DFT results

- ZnSiO₃ (zinc metasilicate) (space group Imm2, orthorhombic), Al on the Zn site (Al_Zn), 25% Al substitution: PBE0 calculated widest gap near the Fermi level 3.169 eV, calculated gap between filled and empty levels 0.000 eV
- MoSSe (space group P6₃mc, hexagonal): HSE06 calculated widest gap near the Fermi level 1.205 eV, calculated gap between filled and empty levels 1.205 eV [observed: MoSSe (P3m1): optical gap = 1.68 eV (film, 1 layer, photoluminescence)]
- Ge₁₁Si₃ (space group P1, triclinic), neutral Si interstitial (Siᵢ), 42-site supercell: PBE calculated widest gap near the Fermi level 0.358 eV, calculated gap between filled and empty levels 0.000 eV
- AlO₆ScY₂ (space group R3, rhombohedral), neutral Y vacancy defect (v_Y) (site 2 of 2), 40-site supercell: PBEsol calculated widest gap near the Fermi level 4.694 eV, calculated gap between filled and empty levels 0.000 eV
- KNaLi6Pb2O8 (space group P1): B3LYP (remark: doubtful) calculated widest gap near the Fermi level 3.187 eV
- columbite titanium dioxide: PBE calculated widest gap near the Fermi level 2.576 eV, calculated gap between filled and empty levels 2.576 eV [observed: TiO2 (Pbcn): band gap = 3.18 eV (powder, nanostructure, valence-loss EELS and UV-VIS diffuse reflectance)]
- In2AlP3 (space group P3m1), Zn substituting for In (site 1 of 2), 1 in 8: LDA calculated widest gap near the Fermi level 1.072 eV, calculated gap between filled and empty levels 0.000 eV
- Zn2SeTe (space group P-4m2): PBEsol calculated widest gap near the Fermi level 0.938 eV, calculated gap between filled and empty levels 0.938 eV [observed: ZnSe0.5Te0.5 (alloy, F-43m): band gap = 2.12 eV]